{"formula": "tetragonal RbCuC2", "sg": "P4_2/mmc", "xc": "hybrid DFT (HSE06)", "remark": "doubtful: two programs disagree under PBEsol", "c [Å]": 8.509, "experimental value": "a = 4.926, c = 8.285 Å (diffraction)"}
{"formula": "NiAs-type magnesium telluride", "sg": "P6_3/mmc", "case": "-0.5% uniaxial strain along [1-100]", "xc": "hybrid DFT (HSE06)", "c [Å]": 6.836, "ρ_calc [g/cm^3]": 4.854, "mean nearest-neighbour (NN) spacing [Å]": 2.956, "d_min(Mg–first shell) [Å]": 2.956, "d_max from Mg to its first coordination shell [Å]": 2.965, "mean lateral strain ε_lat [%]": 0.146, "experimental value": "unstrained MgTe (wurtzite, P63mc): density 3.85 g/cm³"}
{"formula": "tetragonal Mg2Sc2Li", "sg": "I4/mmm", "case": "+1% biaxial strain in the (100) plane", "xc": "DFT (r2SCAN)", "c [Å]": 18.79, "ρ_calc [g/cm^3]": 2.147, "mean nearest-neighbour (NN) spacing [Å]": 3.017, "d_min(Sc–first shell) [Å]": 2.980, "d_max from Sc to its first coordination shell [Å]": 3.494, "perpendicular strain ε_⊥ along the (100) normal [%]": -0.967}
{"formula": "hexagonal Pt2Si3", "sg": "P6_3/mmc", "case": "+1% biaxial strain in the (10-10) plane", "xc": "DFT (r2SCAN)", "c [Å]": 12.14, "ρ_calc [g/cm^3]": 9.818, "mean nearest-neighbour (NN) spacing [Å]": 2.467, "d_min(Pt–first shell) [Å]": 2.423, "d_max from Pt to its first coordination shell [Å]": 2.740, "perpendicular strain ε_⊥ along the (10-10) normal [%]": -1.115, "experimental value": "Pt2Si3 (P63/mmc): a = 3.841, c = 11.924 Å (film, X-ray diffraction)"}
{"formula": "trigonal GeSc4STe6", "sg": "P-3m1", "xc": "r²SCAN+rVV10", "remark": "doubtful: two programs disagree under rev-vdW-DF2", "c [Å]": 23.49}
{"formula": "rhombohedral FeNiF6", "sg": "R-3", "xc": "DFT (r2SCAN)", "remark": "doubtful", "c [Å]": 13.14}
{"formula": "hexagonal Ag3Sn", "sg": "P6_3/mmc", "case": "+0.8% biaxial strain in the (10-10) plane", "xc": "DFT (r2SCAN)", "c [Å]": 4.822, "ρ_calc [g/cm^3]": 9.673, "mean nearest-neighbour (NN) spacing [Å]": 2.956, "d_min(Sn–first shell) [Å]": 2.989, "d_max from Sn to its first coordination shell [Å]": 3.043, "perpendicular strain ε_⊥ along the (10-10) normal [%]": -1.012, "experimental value": "unstrained Ag3Sn (Cu3Ti type (oP8), Pmmn): density 9.93 g/cm³"}
{"formula": "stannite CCdTS", "case": "-1% uniaxial strain along [100]", "xc": "hybrid DFT (HSE06)", "c [Å]": 10.95, "ρ_calc [g/cm^3]": 4.701, "mean nearest-neighbour (NN) spacing [Å]": 2.375, "d_min(Cu–first shell) [Å]": 2.340, "d_max from Cu to its first coordination shell [Å]": 2.341, "mean lateral strain ε_lat [%]": 0.397, "experimental value": "unstrained Cu2CdSnS4 (I-42m): a = 5.586, c = 10.83 Å (298 K); unstrained Cu2CdSnS4 (tetragonal, I-42m): density 4.75 g/cm³ (experimental)"}
{"formula": "RuCo2NiAl4", "sg": "P4/mmm", "case": "-1.2% biaxial strain in the (100) plane", "xc": "DFT (PBEsol)", "c [Å]": 2.873, "ρ_calc [g/cm^3]": 6.792, "mean nearest-neighbour (NN) spacing [Å]": 2.478, "d_min(Al–first shell) [Å]": 2.474, "d_max from Al to its first coordination shell [Å]": 2.493, "perpendicular strain ε_⊥ along the (100) normal [%]": 1.145}
{"formula": "SiGeS4", "sg": "I-4", "case": "-1% biaxial strain in the (100) plane", "xc": "hybrid DFT (HSE06)", "c [Å]": 8.740, "ρ_calc [g/cm^3]": 2.745, "mean nearest-neighbour (NN) spacing [Å]": 2.141, "d_min(Si–first shell) [Å]": 2.123, "d_max from Si to its first coordination shell [Å]": 2.126, "perpendicular strain ε_⊥ along the (100) normal [%]": 0.458}
{"formula": "LiAg2TaSe4", "sg": "I-4", "case": "-1.5% uniaxial strain along [100]", "xc": "hybrid DFT (HSE06)", "c [Å]": 11.75, "ρ_calc [g/cm^3]": 5.678, "mean nearest-neighbour (NN) spacing [Å]": 2.491, "d_min(Li–first shell) [Å]": 2.558, "d_max from Li to its first coordination shell [Å]": 2.560, "mean lateral strain ε_lat [%]": 0.604}
{"formula": "ilmenite cadmium metastannate", "case": "+2% uniaxial strain along [11-20]", "xc": "hybrid DFT (HSE06)", "c [Å]": 14.99, "ρ_calc [g/cm^3]": 7.096, "mean nearest-neighbour (NN) spacing [Å]": 2.084, "d_min(Cd–first shell) [Å]": 2.221, "d_max from Cd to its first coordination shell [Å]": 2.513, "mean lateral strain ε_lat [%]": -0.685, "experimental value": "unstrained CdSnO3 (ilmenite, R-3): a = 5.453, c = 14.96 Å (298 K); unstrained CdSnO3 (perovskite type, Pnma): density 7.615 g/cm³ (X-ray cell volume)"}
{"formula": "trigonal InGa5P2Sb4", "sg": "P3m1", "case": "at 1 GPa", "xc": "DFT (r2SCAN)", "c [Å]": 20.89, "d_min(In–first shell) [Å]": 2.719, "d_max from In to its first coordination shell [Å]": 2.789}
{"formula": "tetragonal Rb2CaF2I2", "sg": "I4/mmm", "xc": "DFT (r2SCAN)", "remark": "doubtful", "c [Å]": 18.34}
{"formula": "Li2TlAsS4", "sg": "I-42m", "case": "+0.5% biaxial strain in the (100) plane", "xc": "hybrid DFT (HSE06)", "c [Å]": 8.381, "ρ_calc [g/cm^3]": 3.816, "mean nearest-neighbour (NN) spacing [Å]": 2.386, "d_min(Tl–first shell) [Å]": 3.163, "d_max from Tl to its first coordination shell [Å]": 3.435, "perpendicular strain ε_⊥ along the (100) normal [%]": -0.411}
{"formula": "NaLiGe2Cl6", "sg": "R3", "xc": "DFT (PBEsol)", "remark": "doubtful", "c [Å]": 18.79}